{"compound": "CdCl2-type NiCl2", "system": "+2% biaxial strain in the (0001) plane", "method": "DFT-LDA", "remark": "without LO-TO splitting", "highest optical phonon frequency at Γ [1/cm]": 281}
{"compound": "CeO2", "space_group": "I4_1/amd, #141", "method": "r2SCAN meta-GGA", "remark": "without LO-TO splitting", "highest optical phonon frequency at Γ [1/cm]": 476, "expt.": "CeO2 (cubic fluorite, Fm-3m): highest zone-centre phonon 464 cm⁻¹ (ceramic, 300 K, Raman scattering)"}
{"compound": "Al6P2NAs3", "space_group": "P31m, #157", "method": "GFN1-xTB (tight binding)", "remark": "without LO-TO splitting", "highest optical phonon frequency at Γ [1/cm]": 459}
{"compound": "HfAuAl", "space_group": "F-43m", "method": "DFT (PBEsol)", "remark": "without LO-TO splitting", "highest optical phonon frequency at Γ [1/cm]": 261}
{"compound": "Ni3Os", "space_group": "I4/mmm, #139", "method": "SevenNet-l3i5 (machine-learned potential)", "remark": "without LO-TO splitting", "highest optical phonon frequency at Γ [1/cm]": 308}
{"compound": "ordered In0.5Al0.5P", "space_group": "P-4m2, #115", "system": "-0.8% biaxial strain in the (001) plane", "method": "DFT (PBE)", "remark": "without LO-TO splitting", "highest optical phonon frequency at Γ [1/cm]": 406}
{"compound": "wurtzite GaP", "space_group": "P63mc", "method": "CHGNet 0.3.0 (machine-learned potential)", "remark": "without LO-TO splitting", "highest optical phonon frequency at Γ [1/cm]": 229, "expt.": "GaP (zincblende, F-43m): highest zone-centre phonon 365 cm⁻¹ (quoted experimental phonon frequency)"}
{"compound": "Cs4AgInH8", "space_group": "Cmmm, #65", "method": "PET-OMAD-S (machine-learned potential)", "remark": "without LO-TO splitting", "highest optical phonon frequency at Γ [1/cm]": 1584}
{"compound": "hexagonal close-packed Zr", "system": "+2.25% shear strain between [0001] and [1-100]", "method": "DFT (PBE)", "remark": "without LO-TO splitting", "highest optical phonon frequency at Γ [1/cm]": 151}
{"compound": "Ru2AsTe", "space_group": "Pmm2, #25", "method": "DFT-LDA", "remark": "without LO-TO splitting", "highest optical phonon frequency at Γ [1/cm]": 278}
{"compound": "ordered Sc0.8Al0.2N", "space_group": "C2/m, #12", "method": "PET-MAD-S 1.6 (machine-learned potential)", "remark": "without LO-TO splitting", "highest optical phonon frequency at Γ [1/cm]": 668}
{"compound": "Ta2O5", "space_group": "Cmmm, #65", "system": "+3% uniaxial strain along [100]", "method": "DFT (PBEsol)", "remark": "without LO-TO splitting", "highest optical phonon frequency at Γ [1/cm]": 841}